{"formula": "UZnGa", "sg": "P63/mmc", "xc": "r2SCAN", "remark": "doubtful", "volume per atom [Å3/atom]": 18.6}
{"formula": "hexagonal LaZnSb", "sg": "P63/mmc", "xc": "r2SCAN", "volume per atom [Å3/atom]": 26.0}
{"formula": "orthorhombic SnS", "sg": "Imm2", "xc": "rev-vdW-DF2", "volume per atom [Å3/atom]": 26.7, "observed": "SnS (Pnma): volume 24.54 Å³/atom (diffraction)"}
{"formula": "SrHfF6", "sg": "R-3", "xc": "PBEsol", "volume per atom [Å3/atom]": 21.2, "observed": "SrHfF6 (P21/c): volume 15.94 Å³/atom (293 K, diffraction)"}